When antifluorite dipotassium telluride is calculated with HSE06+D3, the lattice parameter a is 7.967 angstrom. In the lab, it shows a = 8.15 Å (fluorite, X-ray diffraction).

We ran AM05 on perovskite potassium trifluoronickelate in Pm-3m, cubic and found that its bulk modulus B is 80 GPa. As measured, KNiF3 (Pm-3m) has a bulk modulus of 85 GPa (from the measured elastic constants of Rousseau et al. 1974).

When PbO (lead monoxide) in P4/nmm, tetragonal is calculated with LDA, the static k value is 16.1. Experiment gives PbO (P4/nmm) a static permittivity of 25.9 (tetragonal).

When MnPS3 (manganese thiophosphate) in C2/m, monoclinic is calculated with B3LYP (remark: it relaxed far from the starting structure), the theoretical smallest direct band-gap energy Eg,dir is 3.55 eV. Experimentally, it has a band gap of 3.0 eV (monoclinic).

When Cs3As (caesium arsenide) in P63cm, hexagonal is calculated with revPBE, the E_f is -0.20 eV per atom.

We ran LC-ωPBE on Cs1 S2 Sb1 in P21/c, monoclinic (based on the r²SCAN-rVV10 crystal structure) and found that its theoretical E_gap is 7.24 eV.

When spinel silver tungsten oxide is calculated with r²SCAN0, the volume per atom is 14.6 A^3/atom.

We ran OFR2 on Ag1 As1 Se2 in R-3m, rhombohedral and found that its lattice parameter a is 3.868 angstrom and its unit cell dimension c is 19.255 angstrom. When it is measured, a = 3.915, c = 20.376 Å (diffraction).